tetragonal BaAgO₂ (No. 123), neutral Ag_Ba, 32-atom cell, from the pure elements / PET-MAD-S 1.6 (machine-learned potential) / formation enthalpy: 6.95 eV
tetragonal CaLa₄N₄ (No. 87), (001) facet, 7.9 Å film / r²SCAN+SOC (remark: doubtful: it includes the strain energy of another functional's geometry) / surface energy σ: 0.65 J m⁻²
ZrSnS₄, nanosheet / MS-B86bl / E_vac − E_CBM: 6.04 eV
cubic Nb₂MoRu (No. 225), neutral V_Ru, 32-atom cell / DFT (r2SCAN) / mean radial displacement of the defect's first coordination shell (positive outward): -0.046 angstrom / maximum atomic displacement in the host lattice: 0.046 angstrom
hexagonal Sc₃Rh₂In₃ (No. 189), (101̄0) facet, 6.4 Å film / rMS-RPBEl / near-Fermi-level density of states (DOS, window half-width ≈ 0.2 eV): 0.860 states/eV per atom
monoclinic La₂CoPtO₆ (No. 14) / DFT-PBEsol / lowest zone-centre optic mode frequency (negative when imaginary): 78.03 cm^-1
trigonal AlGeO₃ (No. 162), (112̄0) facet, 7.3 Å film / hybrid DFT (HSE06) / E_vac − E_CBM: 4.25 eV
tetragonal Mn₂Co (No. 141), (001) facet, 5.2 Å film / DFT-PBEsol (remark: not the ground state; doubtful: the cells may be in different spin or electronic states, so their differences needn't come from the stated change) / electron work function: 4.69 eV
monoclinic Te₄O₄SeS₃ (No. 8) / r²SCAN+D3(BJ) (remark: doubtful) / electron band mass: 0.29 m₀
cubic CoS₂ (No. 205) / SevenNet-0 (machine-learned potential) / average volume per atom: 13.9 A^3/atom; vs experiment: volume 14.16 Å³/atom (295 K, diffraction)
hexagonal LaNi₆Si₄ (No. 187), neutral Hᵢ, 33-atom cell / HISS / near-Fermi-level density of states (DOS, window half-width ≈ 0.4 eV): 0.389 states/eV per atom
trigonal CoAuAgSn₂ (No. 156) / DFT-PBEsol / speed of sound (shear waves, polycrystal): 1.400 km/s / θ_D from the mean sound velocity: 178.3 K
tetragonal V₂MoAu (No. 123), (110) facet, 11.0 Å film / DFT-PBEsol / near-Fermi-level density of states (DOS, window half-width ≈ 0.2 eV): 1.096 states/eV per atom
monoclinic CsTi₅Se₈ (No. 12), Br_Se (site 3 of 4), 1 in 16 / DFT (LDA) (remark: doubtful: it includes the strain energy of another functional's geometry) / substitution energy E_sub: -0.22 eV
SiP (R-3m), sheet, 3 layers / HSE06+D3 / theoretical band gap: 1.67 eV; vs experiment: bulk SiP (Cmc21): band gap 1.71 eV
GeSi13 (C2), neutral Ge-on-Si antisite (site 2 of 7), 56-atom cell / DFT-PBEsol / mean radial displacement of the defect's first coordination shell (positive outward): 0.038 angstrom / maximum atomic displacement in the host lattice: 0.039 angstrom
hexagonal YGaO₃ (No. 185), Mn_Ga, 1 in 6 / DFT (LDA) / total magnetic moment per cell: 4 μ_B / maximum atom-resolved spin moment: 3.803 μ_B
tetragonal NbRh (No. 123), (101) facet, 6.8 Å film / DFT (r2SCAN) / theoretical band gap: 0.00 eV; vs experiment: bulk NbRh (L1_0, P4/mmm): band gap 0 eV (a metal, no gap)
monoclinic Y₃Sc₄AlN₈ (No. 3), neutral Sc_Y (site 3 of 3), 32-atom cell, from the pure elements / PET-OMat-S (machine-learned potential) / formation enthalpy: -0.56 eV
monoclinic Yb₂OS₂ (No. 14), (010) facet, 6.7 Å film / hybrid DFT (HSE06) (remark: 4f levels left out) / IP: 6.60 eV
orthorhombic La₂CoIr₅Rh₄ (No. 71) / MACE-MPA-0 (machine-learned potential) / average volume per atom: 17.6 A^3/atom
tetragonal Ta₂W₉Mo (No. 139), neutral V_W (site 1 of 4), 24-atom cell / r²SCAN+SOC / near-Fermi-level density of states (DOS, window half-width ≈ 0.4 eV): 0.486 states/eV per atom
rhombohedral In₇GaAs₅Sb₃ (No. 160), neutral As_In (site 5 of 7), 48-atom cell, from the pure elements / DFT (r2SCAN) / formation enthalpy: 2.10 eV
KYTe2 (R-3m), (10-10) surface, 7.7 Å film / DFT (LDA) (remark: doubtful: it includes the strain energy of another functional's geometry) / surface energy σ: 0.70 J m⁻²
tetragonal MgTaN₂ (No. 141), O_N, 1 in 16 / DFT-PBEsol / near-Fermi-level density of states (DOS, window half-width ≈ 0.4 eV): 0.187 states/eV per atom
tetragonal SrCa₃Cu₂Sb₂ (No. 115) / DFT (LDA) / average volume per atom: 24.6 A^3/atom
trigonal RuI₃ (No. 162), neutral I_Ru, 24-atom cell / r²SCAN+D3(BJ) / mean radial displacement of the defect's first coordination shell (positive outward): 0.384 angstrom / maximum atomic displacement in the host lattice: 0.639 angstrom
trigonal Mo₄SSe₅Te₂ (No. 156), neutral V_Mo (site 4 of 4), 36-atom cell / HSEsol (remark: doubtful) / total magnetic moment per cell: 0.444 μ_B / maximum atom-resolved spin moment: 0.171 μ_B
Rb3MoSe4 (I-43m) / DFT-PBEsol / maximum atom-resolved spin moment: 0.609 μ_B
tetragonal BaMgBiF (No. 129), (100) facet, 7.0 Å film / DFT (r2SCAN) / IP: 3.34 eV
tetragonal Na₂CdSnTe₄ (No. 82) / DFT (r2SCAN) / length of lattice vector a: 7.243 angstrom / c: 11.69 angstrom
YbPd2Si2 (I4/mmm), neutral H interstitial, 25-atom cell / MS-B86bl / near-Fermi-level density of states (DOS, window half-width ≈ 0.4 eV): 0.475 states/eV per atom